Simulation summary

1. IrTi$_5$ (space group #65): vdW-DF (remark: doubtful: it includes the strain energy of another functional's geometry) formation energy -0.34 eV per atom
2. RhMg$_3$O$_6$ (space group #148): DFT (r2SCAN) volume 10.6 Å³ per atom
3. Ni$_2$Pt$_3$Ti$_5$Ge$_5$ (space group #5), at p = 5 GPa: hybrid DFT (HSE06) lattice constant a 12.85 Å, lattice constant b 5.746 Å, lattice constant c 9.078 Å, density 9.101 g/cm³, mean distance to the nearest neighbour 2.449 Å, shortest distance from Ni to its first shell of neighbours 2.425 Å
4. Ru$_3$Zr$_3$Si$_2$Ge (space group #190): DFT (r2SCAN) density 8.109 g/cm³, mean distance to the nearest neighbour 2.586 Å, lattice constant a 6.734 Å, lattice constant c 7.358 Å
5. BaAg2SiO3Se (space group Cmm2), -2% biaxial strain in the (100) plane: DFT (r2SCAN) mean electron effective mass 0.33 electron masses
6. Pt5CuZn4 (space group P4/mmm): DFT-PBEsol formation energy -0.48 eV per atom
7. NbRuFeIn (space group F-43m): hybrid DFT (HSE06) calculated smallest direct gap 1.389 eV
8. zinc-blende GaN (space group #216), ε = +1.6% along [110], all other strain components zero: mTASK hole mass (harmonic mean over directions) 0.386 m_e [expt.: unstrained GaN (wurtzite, P63mc): hole mass 0.8 m_e (approximate)]
9. CuCoS2 (space group P63/mmc): DFT (r2SCAN) formation energy -0.41 eV per atom
10. NbLi$_2$O$_3$ (space group #71): DFT (r2SCAN) volume 9.1 Å³ per atom
11. delafossite CuLaO$_2$, -1.6% equibiaxial strain in (10$\bar{1}$0): DFT-PBEsol mean electron effective mass 0.69 electron masses
12. W (space group #223), -1.5% uniaxial deformation along [110]: DFT (r2SCAN) density 18.94 g/cm³, mean distance to the nearest neighbour 2.592 Å, shortest distance from W to its first shell of neighbours 2.521 Å, longest distance from W to its first shell of neighbours 3.114 Å, mean transverse strain 0.503 % [expt.: unstrained W (β (A15), Pm-3n): density 19 g/cm³]
13. Ag$_7$Cu (space group #225), +1% equibiaxial strain in (100): MACE-MPA-0 (machine-learned potential) energy relative to the unstrained cell 1.494 meV/atom, mean in-plane stress, positive in tension 1.371 GPa
14. RhSn2 (space group Fm-3m): DFT (r2SCAN) elastic constant C44 32.24 GPa, Poisson's ratio (Hill average) 0.364, longitudinal speed of sound in a polycrystal 4.243 km/s, transverse speed of sound in a polycrystal 1.964 km/s, elastic Debye temperature 237.6 K
15. Ir7Ni2 (space group P-31m): MACE-MPA-0 (machine-learned potential) shear modulus (Hill average) 173.8 GPa, Young's modulus (Hill average) 447.9 GPa, elastic constant C11 634.8 GPa, elastic constant C12 248.6 GPa, elastic constant C13 208.3 GPa, elastic constant C33 583.9 GPa
16. SnCoIrMn (space group #216): DFT-PBEsol elastic constant C12 184.7 GPa, elastic constant C44 107.7 GPa, largest spin moment on one atom 3.446 μB, Poisson's ratio (Hill average) 0.353, longitudinal speed of sound in a polycrystal 4.898 km/s, transverse speed of sound in a polycrystal 2.335 km/s
17. δ-GaSe, sheared by +1.2% between the [11$\bar{2}$0] and [0001] axes: r2SCAN+D3(BJ) calculated band gap 1.43 eV [expt.: GaSe (P63mc): band gap 3.5 eV (film, 1 layer, 77 K, scanning tunnelling spectroscopy)]
18. D019 Ir$_3$W: DFT (r2SCAN) lattice constant a 5.520 Å, lattice constant c 4.404 Å, density 21.73 g/cm³, mean distance to the nearest neighbour 2.717 Å, shortest distance from W to its first shell of neighbours 2.720 Å, longest distance from W to its first shell of neighbours 2.760 Å [expt.: a = 5.499, c = 4.394 Å (powder, time-of-flight neutron diffraction)]
19. C$_2$H$_6$Ca (space group #14): rVV10 (remark: doubtful) hole mass (harmonic mean over directions) 1.647 m_e
20. Ti$_3$SnC$_2$Se$_2$ (space group #156): DFT (LDA) density of states within about 0.2 eV of the Fermi level 0.401 states/eV per atom
21. Pb$_4$Zn$_2$I$_{11}$Br (space group #6): MGGAC calculated smallest direct gap 2.726 eV
22. orthorhombic MoO$_3$, +2.4% (010) biaxial strain, out-of-plane dimension fixed: rev-vdW-DF2 calculated band gap 2.13 eV [expt.: unstrained MoO3 (orthorhombic layered, Pnma): band gap 3.0 eV]
23. HfZrTiSiO8 (space group I-4): DFT-PBEsol volume 10.2 Å³ per atom
24. Ta2V2Cr7FeMo4 (space group I-42m): HLE17 (remark: doubtful) density of states within about 0.4 eV of the Fermi level 0.993 states/eV per atom, spin polarisation near the Fermi level 4.45 %, largest spin moment on one atom 3.751 μB